Calculated properties

At the PBEsol level, CaPdAl<sub>6</sub> (space group P4/mmm, no. 123) ((001) biaxial strain, ε = -2.4%) (remark: without LO-TO splitting) shows a maximum zone-center phonon frequency (no LO-TO splitting) of 402 cm^-1.

According to PBEsol, Cu<sub>2</sub>SnO<sub>2</sub> (space group C2/c, no. 15) (remark: without LO-TO splitting) has a maximum zone-center phonon frequency (no LO-TO splitting) of 577 cm^-1.

According to PBEsol, Sc4In2YN7 (space group R3m) (remark: without LO-TO splitting) has a maximum zone-center phonon frequency (no LO-TO splitting) of 616 cm^-1.

When Ga2O3 (beta (monoclinic), C2/m) is measured, the highest zone-centre phonon is 766.2 cm⁻¹ (single crystal, Raman spectroscopy). At the LC-ωPBE+SOC level, Ga2O3 (space group Ia-3) (remark: without LO-TO splitting) shows a maximum zone-center phonon frequency (no LO-TO splitting) of 756 cm^-1.

According to r2SCAN, InAl<sub>5</sub>N<sub>6</sub> (space group P31m, no. 157) (remark: without LO-TO splitting) has a maximum zone-center phonon frequency (no LO-TO splitting) of 775 cm^-1.

At the r2SCAN level, Hg<sub>2</sub>AgAlS<sub>4</sub> (space group I-42m, no. 121) (remark: without LO-TO splitting) shows a maximum zone-center phonon frequency (no LO-TO splitting) of 425 cm^-1.

According to PBEsol, cubic spinel CdIn<sub>2</sub>O<sub>4</sub> (-1% axial strain in the [001] direction) (remark: without LO-TO splitting) has a maximum zone-center phonon frequency (no LO-TO splitting) of 583 cm^-1.

At the PET-OMat-S (machine-learned potential) level, Na3Ca3P2Sb (space group P-62m) (remark: without LO-TO splitting) shows a maximum zone-center phonon frequency (no LO-TO splitting) of 239 cm^-1.

According to PBEsol, TiRhNi<sub>2</sub> (space group I4/mmm, no. 139) (lattice fixed to that of TiRhCu<sub>2</sub>) (remark: without LO-TO splitting) has a maximum zone-center phonon frequency (no LO-TO splitting) of 226 cm^-1.

According to r2SCAN, Cd<sub>2</sub>Zn<sub>4</sub>S<sub>3</sub>Se<sub>3</sub> (space group P3m1, no. 156) ((10-10) biaxial strain, ε = +1%) (remark: without LO-TO splitting) has a maximum zone-center phonon frequency (no LO-TO splitting) of 319 cm^-1.

According to rVV10, GeSbTe<sub>3</sub> (space group R3m, no. 160) (-0.8% axial strain in the [1-100] direction) (remark: without LO-TO splitting) has a maximum zone-center phonon frequency (no LO-TO splitting) of 172 cm^-1.

At the BEEF-vdW level, NiIn<sub>2</sub> (space group P4/mmm, no. 123) (remark: without LO-TO splitting) shows a maximum zone-center phonon frequency (no LO-TO splitting) of 193 cm^-1.

According to PBEsol, MgLuZn (space group P-62m, no. 189) (remark: without LO-TO splitting) has a maximum zone-center phonon frequency (no LO-TO splitting) of 271 cm^-1.

According to HSE06, Ca<sub>3</sub>Al<sub>2</sub>As<sub>4</sub> (space group C2/c, no. 15) ((010) biaxial strain, ε = +2.4%) (remark: without LO-TO splitting) has a maximum zone-center phonon frequency (no LO-TO splitting) of 360 cm^-1.

Measurements on SnO2 (rutile, P42/mnm) find a highest zone-centre phonon of 782 cm⁻¹ (single crystal, B2g, Raman active). According to PBEsol, SnO2 (space group C2/m) (remark: without LO-TO splitting) has a maximum zone-center phonon frequency (no LO-TO splitting) of 724 cm^-1.

At the r2SCAN level, ordered In<sub>0.6</sub>Al<sub>0.4</sub>As<sub>0.2</sub>Sb<sub>0.8</sub> (space group R3m, no. 160) (lattice fixed to that of In<sub>3</sub>Ga<sub>2</sub>AsSb<sub>4</sub>) (remark: without LO-TO splitting) shows a maximum zone-center phonon frequency (no LO-TO splitting) of 350 cm^-1.

At the HSE06 level, Ba3Sc4O9 (space group R-3) (remark: without LO-TO splitting) shows a maximum zone-center phonon frequency (no LO-TO splitting) of 729 cm^-1.

At the r2SCAN level, W<sub>3</sub>CrSi<sub>2</sub>C<sub>6</sub> (space group P3m1, no. 156) (remark: without LO-TO splitting) shows a maximum zone-center phonon frequency (no LO-TO splitting) of 771 cm^-1.

At the r2SCAN level, ZrSi (space group Fm-3m, no. 225) (remark: without LO-TO splitting) shows a maximum zone-center phonon frequency (no LO-TO splitting) of 350 cm^-1.

According to HSE06, Ti<sub>2</sub>RhPtGe<sub>2</sub> (space group P-6m2, no. 187) (remark: without LO-TO splitting) has a maximum zone-center phonon frequency (no LO-TO splitting) of 281 cm^-1.

At the optB88-vdW level, filled β-cristobalite-type CsTaN<sub>2</sub> (space group Fd-3m, no. 227) (remark: without LO-TO splitting) shows a maximum zone-center phonon frequency (no LO-TO splitting) of 1110 cm^-1.

According to PET-OMat-S (machine-learned potential), Ti<sub>2</sub>NbSn (space group Cmcm, no. 63) (remark: without LO-TO splitting) has a maximum zone-center phonon frequency (no LO-TO splitting) of 276 cm^-1.

According to r2SCAN, MgAl2GeO6 (space group R3) (on the lattice of MgAl2SnO6) (remark: without LO-TO splitting) has a maximum zone-center phonon frequency (no LO-TO splitting) of 676 cm^-1.

At the PET-OMat-S (machine-learned potential) level, Ru (space group R-3m) (remark: without LO-TO splitting) shows a maximum zone-center phonon frequency (no LO-TO splitting) of 247 cm^-1.